Simulation summary

PBEsol gives a substitutional Al impurity at the Si site (4-fold site) in trigonal Si2CGe (P3m1) (1 in 18) a lattice parameter a of 3.372 Å, a c-axis lattice parameter of 6.064 Å, a d_avg (doped site to nearest atom) of 1.956 Å and a volumetric strain based on volume per atom of -1.013 %.
When PtSe2 (P-3m1) is measured, the band gap is 1.1 eV (film, 2 layers, 77 K, scanning tunnelling spectroscopy). PBE gives a 2D sheet of CdI2-type PtSe2 (2 layers) a calculated electronic band gap of 0.23 eV.
MACE-MPA-0 (machine-learned potential) predicts that a neutral O vacancy defect (next to 1 Ta) in orthorhombic Ba2ScTaO6 (Amm2) (30-atom cell, from the pure elements) has a formation enthalpy of 6.10 eV.
revPBE gives the (11-20) surface of B2NP (R3m) (10.2 Å film) (remark: doubtful: it includes the strain energy of another functional's geometry) a surface energy of 0.29 J/m2.
PBEsol predicts that a neutral Ga-on-As antisite (site 2 of 2) in Ga3AlP2As2 (P3m1) (32-atom cell) has an average outward relaxation of the first-neighbor shell around the defect of 0.004 Å and a maximum host-atom displacement of 0.069 Å.
MACE-MPA-0 (machine-learned potential) gives monoclinic ZrTaNbN3 (Cm) a formation enthalpy of -1.29 eV per atom.
PBE predicts that a (11-20) film of AlN (about 11 Å thick, with In for the outermost Al) has an ionization energy of 5.05 eV.
rev-vdW-DF2 gives a neutral C self-interstitial in 3R graphite (C) (32-atom cell, from the pure elements) a formation enthalpy of 6.56 eV.
optB88-vdW gives a 2D sheet of rhombohedral In2SeS (R3m) (2 layers) (remark: doubtful) an ionization energy of 5.96 eV.
PET-MAD-S 1.6 (machine-learned potential) predicts that orthorhombic Ta2TiC3 (Immm) has a mean atomic volume of 10.8 Å³ per atom.
PBE gives a neutral Te-on-Se antisite (3-fold site) in a sheet of GeSb2Se2Te2 (28-atom cell) (remark: doubtful) an ionization energy of 5.54 eV.
PBEsol gives scheelite-type LuVO4 (I4_1/a) a formation enthalpy of -2.97 eV per atom.
PBEsol predicts that rhombohedral Li3InGa (R3m) has an average DOS within approximately ±0.2 eV of the Fermi level of 0.211 states/eV per atom.
r2SCAN predicts that the (100) surface of Ga2AlSb3 (Imm2) (6.5 Å film) has an electron affinity of 4.65 eV.
r2SCAN gives orthorhombic PbCdS2 (Pmn2_1) a calculated width of the largest electronic gap close to E_F of 1.353 eV and a calculated E_LUMO − E_HOMO of 1.353 eV.
LDA predicts that monoclinic Mg4SeSTe2 (Pm) has an electron effective mass m* of 0.20 m₀.
PBEsol predicts that monoclinic FeVSi2 (P2_1) has an average DOS within approximately ±0.2 eV of the Fermi level of 0.826 states/eV per atom.
PBEsol predicts that trigonal WSiC2 (P3m1) has an average DOS within approximately ±0.2 eV of the Fermi level of 0.265 states/eV per atom and a mean Fermi velocity ⟨v_F⟩ of 4.645 10⁵ m/s.
PBEsol gives cristobalite-type GeO2(001) surface (P4_12_12) (5.4 Å film) an electron affinity of 5.90 eV.
PBEsol predicts that CsCl-type RbBr(110) surface (Pm-3m) (11.5 Å film) (remark: doubtful) has an average nearest-neighbor distance of 3.537 Å, a distance between the top and bottom atomic planes of the slab of 8.782 Å and a minimum nearest-neighbour distance of 3.535 Å.
LDA gives the (100) surface of NaMnP (P4/nmm) (3.8 Å film) an average DOS within approximately ±0.2 eV of the Fermi level of 0.636 states/eV per atom, a spin polarization around the Fermi energy of -73.21 % and a maximum site-projected spin moment of 2.650 μ_B.
PBE gives a substitutional S impurity at the N site in trigonal In3NPAs (P3m1) (1 in 4) a substitution energy of -2.59 eV.
SevenNet-0 (machine-learned potential) gives a neutral O vacancy defect (site 4 of 4) in orthorhombic TaAsO5 (Pnma) (28-atom cell, from the pure elements) a formation enthalpy of 2.00 eV.
PBE predicts that hexagonal Ba2AgAuBi2(11-20) surface (P-6m2) (7.5 Å film) (remark: doubtful) has an average DOS within approximately ±0.2 eV of the Fermi level of 0.178 states/eV per atom.